r²SCAN predicts that SrNpN$_3$ [Ibam, #72] has a volume of 14.9 Å³ per atom.
r²SCAN gives Hg2Nb2O7 [I41md] a volume of 13.2 Å³ per atom.
PBE0 gives lanthanum niobate (LaNbO$_4$) [I4$_1$/a, #88] a calculated least direct gap of 6.63 eV and a density of 5.81 g/cm³. Measurements on LaNbO4 (monoclinic fergusonite, C2/c) find a band gap of 4.35 eV (powder, UV-vis diffuse reflectance). Measurements on LaNbO4 (monoclinic, C2/c) find a density of 5.906 g/cm³ (powder, X-ray density, XRD unit cell).
Boltzmann equation in PET-OMAD (on a structure that the potential relaxed and DFT didn't) predicts that BaSrBe4N4 [P4/m] (temperature: 300) has a mean lattice thermal conductivity at 300 K by the Boltzmann equation in a learned potential of 8.30 W/(m K), a lattice thermal conductivity in its best direction at 300 K by the Boltzmann equation in a learned potential of 11.00 W/(m K), a lattice thermal conductivity in its worst direction at 300 K by the Boltzmann equation in a learned potential of 2.90 W/(m K), a ratio of the best direction's lattice thermal conductivity to the worst's at 300 K by the Boltzmann equation in a learned potential of 3.76, a mean lattice thermal conductivity with one isotope of each element at 300 K by the Boltzmann equation in a learned potential of 8.30 W/(m K) and a mean width of the phonons, as a share of their frequency, at 300 K by the Boltzmann equation in a learned potential of 2.5 %.
r2SCAN, of the electrons alone, at long wavelengths predicts that RbTlI4 [I4mm] has a birefringence of 1.049.
r2SCAN+rVV10 with independent particles and r2SCAN+rVV10's gap, where absorption reaches 1 per μm predicts that KScTe$_2$ [R$\bar{3}$m, #166] (gap: own, wavelength: 589, thickness: 500) (remark: by direct transitions alone, 0.53 eV above the indirect gap) has a photon energy at which absorption reaches 1 per μm of 1.61 eV.
r²SCAN gives Li$_2$AgH$_2$ [I4/mmm, #139] a volume of 10.0 Å³ per atom.
r²SCAN predicts that Ca2PdH5 [I4mm] has a volume of 11.1 Å³ per atom.
vdW-DF-cx gives YScS$_2$I$_2$ [Pmm2, #25] a calculated band gap of 1.76 eV.
HSE gives Ba$_2$Mg$_3$MnSb$_4$ [P3m1, #156] a calculated band gap of 1.23 eV.
r2SCAN+D4 predicts that SiO2 [I-42d] has a density of 2.29 g/cm³ and an energy above competing phases of 16 meV/atom. Measurements on SiO2 (hexagonal) find a density of 2650 kg/m³ (298 K).
r²SCAN predicts that cesium hexafluorozirconate (Cs$_2$ZrF$_6$) [P$\bar{3}$m1, #164] has a volume of 19.6 Å³ per atom. Measurements on Cs2ZrF6 (P-3m1) find a volume of 19.81 Å³/atom (diffraction).
r²SCAN gives Nb$_6$ZnTe [Pm$\bar{3}$, #200] a volume of 17.7 Å³ per atom.
r²SCAN gives TlVO2F2 [Pmc21] a magnetic moment of 0.00 μB per atom.
HSE predicts that ZnInPS [R3m] has a volume of 23.1 Å³ per atom.
r2SCAN+rVV10 predicts that Na2HgSnTe4 [I-4, #82] has a density of 4.88 g/cm³, an energy above competing phases of 44 meV/atom and a cohesive energy of 2.57 eV/atom.